DFT results

With PBEsol, we obtain for Ce3Hg (space group I4/mmm) an average volume per atom of 24.8 Å^3/atom. Calculations on Ti2TaW3 (space group P3m1, #156) with EAM (force field) yield an average volume per atom of 16.9 Å^3/atom. With PBEsol, we obtain for CrReO6 (space group P4mm) an average volume per atom of 12.7 Å^3/atom. With rVV10, we obtain for NbTiS4 (space group P-6m2, #187) an average volume per atom of 19.9 Å^3/atom. Experimentally, unstrained GaAs (F-43m) has a volume of 22.59 Å³/atom (diffraction). With PBE+D3(BJ), we obtain for wurtzite GaAs (space group P6_3mc, #186) (-1.2% (0001) biaxial strain) an average volume per atom of 22.7 Å^3/atom. Calculations on Ti2WVO8 (space group Cmmm, #65) with PBEsol (remark: not the ground state) yield an average volume per atom of 10.5 Å^3/atom. Experiment gives RbCl (Fm-3m) a volume of 35.60 Å³/atom (diffraction). With PET-OMat-S (machine-learned potential), we obtain for rock-salt RbCl (space group Fm-3m) an average volume per atom of 37.6 Å^3/atom. With MACE-MPA-0 (machine-learned potential), we obtain for Pb2ZrTiO6 (space group I4/m, #87) (+1.2% (001) biaxial strain) an average volume per atom of 13.7 Å^3/atom. With SevenNet-l3i5 (machine-learned potential), we obtain for Hf4TiCN4 (space group R3m, #160) (under uniaxial strain of +0.75% in the [11-20] direction) an average volume per atom of 11.5 Å^3/atom. With PBEsol, we obtain for Mg2AsCl (space group P3m1, #156) (-2.4% (0001) biaxial strain) an average volume per atom of 22.1 Å^3/atom. With r²SCAN, we obtain for BeSnCTe (space group I2_12_12_1, #24) (at 3 GPa) an average volume per atom of 18.7 Å^3/atom. With PET-OMat-S (machine-learned potential), we obtain for Ir7Ni (space group C2/m, #12) (+1.2% (100) biaxial strain) an average volume per atom of 14.4 Å^3/atom.